formula; space group; case; expt.; method; remark; result
VPtTe4; P2/m, No. 10; -; -; HSEsol; -; magnetic moment 0.3 μB per atom
β-Ga2O3; C2/m; +2% biaxial strain in the (001) plane; -; DFT-PBE; -; "strain energy per atom 8.202 meV per atom; average in-plane stress (tensile positive) 6.154 GPa"
δ-WC; -; -; volume = 10.38 Å³/atom (300 K, diffraction); DFT (LDA); -; cell volume per atom 10 Å3/atom
MoWSSe3; P3m1, No. 156; -1.5% uniaxial strain along [0001]; -; GW (G0W0@PBE); doubtful; calculated electronic band gap 1.2 eV
CoNi2Si6; P-3m1, No. 164; -; -; DFT-PBE; -; "D_calc 4.854 g/cm³; avg. NN distance r_NN 2.314 Å; cell parameter a 3.820 Å; cell parameter along the c axis 9.333 Å; avg. NN distance at the Co site (8 neighbors) 2.314 Å"
HfB2; P6/mmm, No. 191; on the lattice of TiB2; unstrained HfB2 (P6/mmm): Poisson's ratio = 0.118, Debye temperature = 499 K (calorimetric, low-temperature heat capacity); DFT-r2SCAN; -; "C33 760.7 GPa; C44 429.2 GPa; Poisson's ratio ν_H in the Hill approximation 0.179; v_L (polycrystal) 8.467 km s⁻¹; isotropic aggregate V_S 5.296 km s⁻¹; θ_D from elastic constants 849.9 K"
WMoS2Se2; P3m1; -1% uniaxial strain along [11-20]; -; PBE+D3(BJ); doubtful; conduction-band effective mass 0.51 m_e
CoMg5O6; P3m1, No. 156; -; -; DFT-PBE; -; magnetic moment 0.2 μB per atom